## EuMg₃B₈F₃₂ in C2/m
hybrid DFT (HSE06) results
computed band gap: 4.44 eV

## Ti₁₆Ge₈O₄₇Te in P1
hybrid DFT (HSE06) results
computed band gap: 3.72 eV

## Sn₂Ca₃As₂Se₂ in P3̄m1
hybrid DFT (HSE06) results
computed band gap: 0.49 eV

## Cu₂CaO₄ in Ccce
hybrid DFT (HSE06) results
computed band gap: 2.38 eV

## RuBiS in P2₁3
hybrid DFT (HSE06) results
computed band gap: 0.00 eV

## PtLa₆I₁₀ in P1̄
r2SCAN+rVV10 results
computed band gap: 0.31 eV

## RhCuP₂O₇ in P2₁
r2SCAN+rVV10 results
computed band gap: 0.68 eV

## Ta₂MgO₆ in P3̄1m
hybrid DFT (HSE06) results
computed band gap: 5.18 eV
lab value: Ta2MgO6 (P42/mnm): optical gap 4.28 eV (at an unstated temperature, from the absorption edge in transmission, on a single crystal)

## Mo₆Ga₂N₉ in P6̄2m
DFT (r2SCAN) results
computed band gap: 0.00 eV

## Cu₃Co₄Ti₄Mg₃Sb₇ in R3
DFT (r2SCAN) results
computed band gap: 0.51 eV

## Pt₃Pd₄Ni in I4/mmm
DFT (r2SCAN) results
computed band gap: 0.00 eV

## SrPd3O4 in Pm-3n
hybrid DFT (HSE06) results
computed band gap: 0.31 eV
lab value: band gap 0.22 eV (cubic NaPt3O4-type, ceramic, transport measurements)

## ScBeZnMgLiSe₅ in Pm
DFT (r2SCAN) results
computed band gap: 1.59 eV

## SiO₂ in I4₁/amd
hybrid DFT (HSE06) results
computed band gap: 8.36 eV
lab value: SiO2 (phase not stated): band gap 9.0 eV (300 K)

## Ga23Ge2As12P11 in P3m1, no spin
hybrid DFT (HSE06) results
computed band gap: 0.31 eV

## HfTa2C3 in Immm
DFT-PBEsol results
computed band gap: 0.00 eV

## Ir₅Co₂Mn in Amm2
DFT (r2SCAN) results
computed band gap: 0.00 eV

## wurtzite SiC
DD-RSH-CAM results
computed band gap: 3.44 eV
lab value: band gap 3.2 eV (2H)

## MoBi₂₂YAs₈Se₂₄ in P1
hybrid DFT (HSE06) results
computed band gap: 0.78 eV

## MnGeF₈ in C2/m
hybrid DFT (HSE06) results
computed band gap: 3.80 eV

## cubic Y₂O₃
hybrid DFT (HSE06) results
computed band gap: 5.69 eV
lab value: band gap 5.6 eV (approximate value)

## AlSF in P42/mmc
DFT-PBEsol results
computed band gap: 2.87 eV

## monoclinic wolframite NbScO₄
hybrid DFT (HSE06) results
computed band gap: 5.13 eV
lab value: band gap 4.8 eV (monoclinic wolframite-type, powder, UV-vis diffuse reflectance)

## two-layer pseudowollastonite (CaSiO₃)
hybrid DFT (HSE06) results
computed band gap: 6.58 eV

## Mo₃Ga₂Cs₃Te₇ in C2/m
r2SCAN+rVV10 results
computed band gap: 0.00 eV

## AuAgTa in P4/nmm
DFT (r2SCAN) results
computed band gap: 0.00 eV

## Al₉ScN₁₀ in P3m1
hybrid DFT (HSE06) results
computed band gap: 4.24 eV

## anatase-type ZrO₂
DD-r2SCANH with spin-orbit coupling results
computed band gap: 6.65 eV
lab value: ZrO2 (phase not stated): band gap 5.8 eV

## Zn16Sn15O45(SeO3) in R3
r2SCANh results
computed band gap: 2.27 eV

## Al₂CuCo in Fm3̄m
hybrid DFT (HSE06) results
computed band gap: 0.00 eV

## Re₃TaN₆ in P6₃/mcm
DFT (r2SCAN) results
computed band gap: 0.00 eV

## HgMo3Te6 in R3m
hybrid DFT (HSE06) results
computed band gap: 1.21 eV